Calculations on clathrate-I Au$_{3}$Ba$_{4}$Ge$_{20}$ with PBEsol yield a formation energy of -0.36 eV/atom. With vdW-DF3-opt2, we obtain for B2 TiRu in Pm-3m a volume of 14.3 Å³/atom. Experimentally, TiRu (Pm-3m) has a volume of 14.42 Å³/atom (diffraction). Calculations on C14 Mn$_{2}$Ta with PBE+D3 yield a formation energy of -0.27 eV/atom. Experimentally, it has a formation enthalpy of -43.51 kJ/mol (C14 Laves, MgZn2-type, high-temperature direct synthesis calorimetry). With PBE0, we obtain for Ag$_{2}$Lu in I4/mmm a volume of 20.6 Å³/atom. With B3LYP, we obtain for ZnAs$_{2}$ in P2$_{1}$/c a lattice parameter a of 9.478 angstrom, a cell length b of 7.857 angstrom, a unit-cell edge length c of 8.204 angstrom and a beta of 102.52 °. As measured, it has a = 9.287, b = 7.691, c = 8.01 Å (X-ray diffraction, on the paper's own axes). With HSE06+D3, we obtain for hercynite (Al$_{2}$FeO$_{4}$) (remark: D3 may have made this false; near a switch in D3) an effective isotropic shear modulus μ of 85.5 GPa, an isotropic Young's modulus of 227 GPa, a ν$_{iso}$ of 0.326, an elastic stiffness c11 of 282 GPa, an elastic stiffness c12 of 184 GPa and an elastic stiffness c13 of 184 GPa. As measured, Al2FeO4 (Fd-3m) has a shear modulus of 84 GPa (hercynite spinel), a Poisson's ratio of 0.324 (spinel, 298 K, Hill average from single-crystal constants, ultrasonic pulse), a C11 of 266 GPa (single crystal, MHz ultrasonics) and a C12 of 182.5 GPa (single crystal, MHz ultrasonics). With PBE0, we obtain for Tl2CdSnSe4 in I-42m a volume of 29.1 Å³/atom. Calculations on spinel MnFe2O4 in Fd-3m with B3LYP yield a calculated min. direct gap of 1.59 eV. With HSE06, we obtain for CdYb$_{2}$S$_{4}$ in Fd$\bar{3}$m a volume of 24.6 Å³/atom. As measured, CdYb2S4 (Fd-3m) has a volume of 24.24 Å³/atom (diffraction). With r2SCAN0, we obtain for gamma-Ni$_{2}$SiO$_{4}$ (remark: in its own antiferromagnetic order) a magnetic moment per atom of 0.00 μB per atom. With r2SCAN+rVV10, we obtain for Cr3Ir in Pm-3n a spin moment of chromium of 1.96 μB. With HSEsol, we obtain for SrFe12O19 in P63/mmc a formation energy of -1.88 eV/atom. Calculations on LuN in Fm-3m with HSE06 yield a calculated min. direct gap of 1.65 eV. In the lab, LuN (Fm-3m) shows a smallest direct gap of 1.6 eV (optical interband edge). Calculations on stibnite Sb$_{2}$S$_{3}$ with HSE06+D3, Reuss's bound, as under hydrostatic pressure yield a bulk modulus B$_{0}$ of 34 GPa. In the lab, it shows a bulk modulus of 27.2 GPa (300 K, synchrotron powder XRD). With LDA, we obtain for marcasite-type RuSb$_{2}$ a volume of 20.6 Å³/atom. In the lab, it shows a volume of 21.05 Å³/atom (diffraction). With AM05, we obtain for SmNaP$_{2}$S$_{6}$ in P2$_{1}$/c a lattice parameter a of 11.898 angstrom, a cell length b of 7.362 angstrom, a unit-cell edge length c of 11.032 angstrom and a beta of 112.85 °.